{"formula": "B-V2O5", "sg": "#15", "case": "Rh-on-vanadium substitution, with 12.5% rhodium", "xc": "DD-r2SCANH", "theoretical highest occupied to lowest unoccupied eigenvalue gap [eV]": 1.174, "total spin magnetic moment of the cell [μB]": 2, "maximum local spin moment [μB]": 0.828}
{"formula": "Pd3Pt5", "sg": "#166", "case": "Ni-on-Pd substitution, 1 in every 12 substituted", "xc": "GGA-PBEsol", "remark": "doubtful", "total spin magnetic moment of the cell [μB]": 3.433}
{"formula": "SnCu2BeS4", "sg": "#5", "xc": "r²SCAN", "theoretical electronic band gap [eV]": 0.9}
{"formula": "ZrCo2Si2", "sg": "#139", "case": "Sr-on-Zr substitution, 1 in every 5 substituted", "xc": "PBEsol+DMFT", "maximum PM-phase persistent d-shell moment [μB]": 0.110, "max. instantaneous d moment [μB]": 1.357}
{"formula": "ordered YSc1.5In1.5N4", "sg": "#35", "case": "neutral vacant N site (next to 3 In, 1 Sc and 2 Y), 32-atom host supercell, chemical potentials taken from the elemental phases", "xc": "r²SCAN", "defect formation enthalpy ΔHf [eV]": 2.5}
{"formula": "NiCu3Co", "sg": "#8", "xc": "r²SCAN", "total magnetic moment per atom [μ_B/atom]": 0.5}
{"formula": "ordered Hf0.5Zr0.5NbSn", "sg": "#42", "xc": "GGA-PBEsol", "θD^el [K]": 254.2}
{"formula": "SnTa2O6", "sg": "#12", "case": "(110) face, 14.1-Å-thick slab", "xc": "r2SCAN+rVV10", "remark": "doubtful: it includes the strain energy of another functional's geometry", "E_surf [J m-2]": 0.7}
{"formula": "PtCo4", "sg": "#87", "case": "(110) face, 8.0-Å-thick slab", "xc": "MEAM (force field)", "E_surf [J m-2]": 2.1}
{"formula": "La4Ge2As", "sg": "#122", "case": "Al-on-Ge substitution, 1 in every 8 substituted", "xc": "PET-OMat-S (machine-learned potential)", "energy of substitution [eV]": 1.5}
{"formula": "Zn6CuV", "sg": "#123", "case": "neutral vacant vanadium site, 32-atom host supercell, chemical potentials taken from the elemental phases", "xc": "optB88-vdW", "remark": "doubtful: it includes the strain energy of another functional's geometry", "defect formation enthalpy ΔHf [eV]": 0.4}
{"formula": "BiSrO2Br", "sg": "#11", "xc": "GGA-PBEsol", "volume per atom [A^3/atom]": 23, "lab value": "BiSrO2Br (Cmcm): volume 20.88 Å³/atom (diffraction)"}
{"formula": "ordered In0.75Al0.25P", "sg": "#166", "case": "(11-20) face, 5.7-Å-thick slab", "xc": "GGA-PBEsol", "density of electronic states g(E) within roughly 0.2 eV on either side of the Fermi level [states/eV per atom]": 0.549}
{"formula": "FeGa2Al6", "sg": "P-62m", "case": "(10-10) surface, 12.1 Å film", "xc": "LDA", "remark": "doubtful: it includes the strain energy of another functional's geometry", "E_surf [J m-2]": 1.2}
{"formula": "Ga2ZnPt2", "case": "(100)-oriented slab, thickness ≈ 14 Å, indices referred to the ordered cell, Sn substituted for the outermost Ga", "xc": "HSE", "work function Φ [eV]": 4.8}
{"formula": "Sn2NbS6", "sg": "#12", "case": "atomically thin sheet, layer number N = 1", "xc": "SOGGA", "work function Φ [eV]": 5.6}
{"formula": "RhW", "sg": "#123", "xc": "GGA-PBEsol", "density of electronic states g(E) within roughly 0.2 eV on either side of the Fermi level [states/eV per atom]": 0.492, "average electron speed at the Fermi level [10⁵ m/s]": 7.237}
{"formula": "SrCa3O4", "sg": "Pm-3m", "case": "Ba substituting for Sr, 1 in 8", "xc": "r2SCAN+D3(BJ)", "theoretical width of the largest electronic gap close to EF [eV]": 3.407, "theoretical highest occupied to lowest unoccupied eigenvalue gap [eV]": 3.407}
{"formula": "SnHf2SSe5", "sg": "#8", "case": "atomically thin sheet, layer number N = 1", "xc": "r2SCAN+rVV10+SOC", "remark": "doubtful: it includes the strain energy of another functional's geometry", "ΔEf [eV atom⁻¹]": -1.1}
{"formula": "Pb2CdSnTe4", "sg": "R3m", "case": "neutral Pb vacancy (site 1 of 2), 32-atom cell, from the pure elements", "xc": "vdW-DF3-opt1", "remark": "doubtful: it includes the strain energy of another functional's geometry", "defect formation enthalpy ΔHf [eV]": 1.7}
{"formula": "trirutile-type Li2GeF6", "case": "(001) face, 8.8-Å-thick slab", "xc": "r2SCAN+rVV10", "electron affinity (EA) [eV]": 1.4}
{"formula": "Sn2IrEu", "sg": "#63", "xc": "GGA-PBEsol", "ΔEf [eV atom⁻¹]": -0.7}
{"formula": "kusachiite (CuBi2O4)", "xc": "WC", "remark": "not the ground state; doubtful: the moment doesn't fit the electron count, so bands are partly filled on this k-mesh", "maximum local spin moment [μB]": 0.499, "lab value": "ordered moment 0.93 μB (for Cu, 1.5 K, neutron powder diffraction)"}
{"formula": "CuCaAs", "sg": "#157", "case": "Co-on-Cu substitution, 1 in every 9 substituted", "xc": "r²SCAN", "energy of substitution [eV]": 0.4}
{"formula": "NbHf2Sb", "sg": "#123", "xc": "r²SCAN", "density of electronic states g(E) within roughly 0.4 eV on either side of the Fermi level [states/eV per atom]": 0.618}
{"formula": "AuMoV2", "sg": "#123", "case": "(110) face, 4.4-Å-thick slab", "xc": "HSE", "remark": "doubtful: it includes the strain energy of another functional's geometry", "E_surf [J m-2]": 1.9}
{"formula": "ordered RbCuS0.5Te0.5", "sg": "#38", "case": "neutral Cu antisite on the Te site, 36 atoms per supercell", "xc": "RS-DDH", "theoretical width of the largest electronic gap close to EF [eV]": 1.745, "theoretical highest occupied to lowest unoccupied eigenvalue gap [eV]": 1.745, "total spin magnetic moment of the cell [μB]": 1, "maximum local spin moment [μB]": 0.101}
{"formula": "Ni2ZrSi2", "sg": "#139", "case": "(100) face, 11.2-Å-thick slab", "xc": "r2SCAN+rVV10", "work function Φ [eV]": 4.7}
{"formula": "Li4NaNBr2", "sg": "#166", "case": "(11-20) face, 9.5-Å-thick slab", "xc": "MGGAC", "ionization potential [eV]": 3.6}
{"formula": "3R-CuYO2", "case": "P-on-O substitution, 1 in every 26 substituted", "xc": "r²SCAN", "a [Å]": 3.544, "unit-cell edge length c [Å]": 17.18, "mean shortest interatomic distance from the doping site [Å]": 2.000, "volumetric strain based on volume per atom [%]": 1.695}
{"formula": "Zr2Pt4S6AsSe5", "sg": "P3m1", "case": "middle pair", "xc": "HSE06+D3(BJ)", "remark": "doubtful: it includes the strain energy of another functional's geometry", "pair binding energy (negative = bound) [eV]": 0.102}
{"formula": "ordered Cd0.5Hg0.5Se0.25Te0.75", "sg": "#25", "case": "Au-on-Hg substitution, 1 in every 8 substituted", "xc": "GGA-PBEsol", "theoretical highest occupied to lowest unoccupied eigenvalue gap [eV]": 0.000}